Simulation summary

| Compound | Symmetry | Case | measured | Theory | Remark | Result |
|---|---|---|---|---|---|---|
| ZrMoCN | R3m | - | - | DFT (LDA) | without LO-TO splitting | top optical phonon 660 cm-1 |
| TiCuAl | P3m1, trigonal | - | - | DFT-PBE | doubtful: differences from other cells or methods may come from unequal k-meshes, smearings or other settings | shear modulus (Hill average) 46.25 GPa; Young's modulus (Hill average) 120.9 GPa; elastic constant C11 166.7 GPa; elastic constant C12 61.54 GPa; elastic constant C13 68.23 GPa; elastic constant C33 221.2 GPa |
| marcasite-type RuTe2 | Pnnm | +1.2% uniaxial strain along [100] | - | DFT-PBE | - | energy relative to the unstrained cell 1.292 meV/atom; uniaxial stress, positive in tension 1.490 GPa |
| ordered Hg₀.₅Zn₀.₅Te | R3m, rhombohedral | +1.2% biaxial strain in the (0001) plane | - | PET-MAD-S 1.6 (machine-learned potential) | - | volume 32.4 Å³/atom |
| HfWO₅ | Pm, monoclinic | +3.6% shear strain between [010] and [001] | - | PET-MAD-S 1.6 (machine-learned potential) | - | energy relative to the unstrained cell 1.578 meV/atom; shear stress 1.616 GPa |
| GaAl2Sb3 | I-4m2 | +1% uniaxial strain along [001], other dimensions held | - | DFT-PBE | - | mean electron mass 0.07 m_e |
| ordered In₀.₇₅Ga₀.₂₅As | P3m1, trigonal | - | In0.75Ga0.25As (alloy, F-43m): band gap = 0.57 eV (12 K, band-to-band photoluminescence peak) | DFT-PBE | - | calculated band gap 0.00 eV |
| ScSbSe₂Te | R3m, rhombohedral | - | - | DFT (LDA) | - | mean electron mass 1.06 m_e |
| ordered Al₀.₅Ga₀.₅N | P3m1, trigonal | - | - | GW (G0W0@PBE) | - | calculated smallest direct gap 4.307 eV |
| TiGeO₄ | P4̄2₁m, tetragonal | - | - | DFT-PBEsol | - | hole mass (harmonic mean over directions) 1.633 m_e |
| Ru₂PtAg | P3m1, trigonal | - | - | DFT-PBEsol | - | volume 14.5 Å³/atom |
| NbAg7 | Im-3m | - | - | DFT-PBE | doubtful: the cell is unstable against strain in DFT | elastic constant C11 83.32 GPa; elastic constant C12 104.2 GPa; elastic constant C44 23.57 GPa |
| ordered Ga₀.₅Al₀.₅As | P4̄m2, tetragonal | - | - | PET-OMAD-S+D3(BJ) (machine-learned potential) | - | shear modulus (Hill average) 36.94 GPa; Young's modulus (Hill average) 94.39 GPa |
| ordered Mg₀.₅Zn₀.₅S₀.₂₅Se₀.₇₅ | P3m1, trigonal | +1% biaxial strain in the (0001) plane, other dimensions held | - | DFT-PBEsol | - | energy relative to the unstrained cell 1.730 meV/atom; mean in-plane stress, positive in tension 1.287 GPa |
| ordered Sn₀.₂₅Si₀.₇₅O₂ | Immm, orthorhombic | - | - | DFT-PBEsol | - | hole mass (harmonic mean over directions) 1.316 m_e |
| FePdB2 | Amm2 | - | - | SevenNet-0 (machine-learned potential) | doubtful: it relaxed to a cell whose proportions differ from the given one's by over 8% | shear modulus (Hill average) 36.48 GPa; Young's modulus (Hill average) 103.3 GPa; Poisson's ratio (Hill average) 0.416; longitudinal speed of sound in a polycrystal 5.574 km/s; transverse speed of sound in a polycrystal 2.108 km/s; elastic Debye temperature 338.6 K |
| TiCo2Nb | P4/mmm | - | - | DFT-PBEsol | not the ground state | volume 13.4 Å³/atom |
| Fe₃Co₃S₈ | R3̄m, rhombohedral | +1.5% biaxial strain in the (0001) plane | - | DFT-PBE | - | net moment 0.25 μB/atom |
| YSc₂GaN₄ | P4mm, tetragonal | - | - | DFT-PBE | - | density 5.168 g/cm³; mean distance to the nearest neighbour 2.153 Å; lattice constant a 3.228 Å; lattice constant c 9.392 Å; mean distance from the Ga site to its 5 nearest neighbours 2.234 Å |
| Li2VSe2 | P-4m2 | no spin | - | LAK | - | density of states within about 0.4 eV of the Fermi level 0.969 states/eV per atom |
| Sn₃SSe₅ | P3m1, trigonal | - | - | PBE+D3(BJ) | - | density 5.765 g/cm³; mean distance to the nearest neighbour 2.702 Å; lattice constant a 3.812 Å; lattice constant c 17.93 Å; mean distance from the Sn site to its 6 nearest neighbours 2.707 Å |
| Zr₂CSn MAX phase | - | - | - | SCAN | - | density of states within about 0.2 eV of the Fermi level 0.380 states/eV per atom |
| niobium arsenide | Fm3̄m, cubic | - | NbAs (I41md): band gap = 0 eV (a metal, no gap) | revPBE | - | calculated band gap 0.00 eV |
| VSnO₄ | Cmmm, orthorhombic | at 3 GPa | - | DFT-PBE | - | net moment 0.17 μB/atom |
| ordered Cd₀.₅Hg₀.₅Se | P4̄m2, tetragonal | -1% biaxial strain in the (001) plane | - | PBEsol0 | - | calculated smallest direct gap 0.881 eV |
| zinc germanium nitride | P2₁/c, monoclinic | - | ZnGeN2 (Pna21): volume = 11.40 Å³/atom (diffraction) | DFT-PBEsol | - | volume 12.1 Å³/atom |
| SnGe₅ | Imm2, orthorhombic | - | - | DFT-PBEsol | - | lattice constant a 4.117 Å; lattice constant b 12.36 Å; lattice constant c 5.834 Å; density 5.393 g/cm³; mean distance to the nearest neighbour 2.488 Å; shortest distance from Ge to its first shell of neighbours 2.464 Å |
| ZrSnS₄ | P2/m, monoclinic | +2% uniaxial strain along [001], other dimensions held | - | DFT-HSE06 | - | calculated smallest direct gap 1.234 eV |
| LiCu2P2 | I4/mmm | +2.4% uniaxial strain along [001], other dimensions held | - | DFT (LDA) | - | density of states within about 0.2 eV of the Fermi level 0.183 states/eV per atom; energy relative to the unstrained cell 5.907 meV/atom; uniaxial stress, positive in tension 5.480 GPa |
| Al₄NP₂As | Amm2, orthorhombic | at 8 GPa | - | PET-MAD-S 1.6 (machine-learned potential) | - | volume 16.8 Å³/atom |
| scandium aluminate | R3, rhombohedral | -1.5% biaxial strain in the (0001) plane, other dimensions held | - | DFT-PBEsol | - | mean distance to the nearest neighbour 1.912 Å; shortest distance from Sc to its first shell of neighbours 1.972 Å; longest distance from Sc to its first shell of neighbours 2.193 Å |
| Sc3AlN4 | C2/m | at 6 GPa | - | PET-OMat-S (machine-learned potential) | - | volume 10.5 Å³/atom |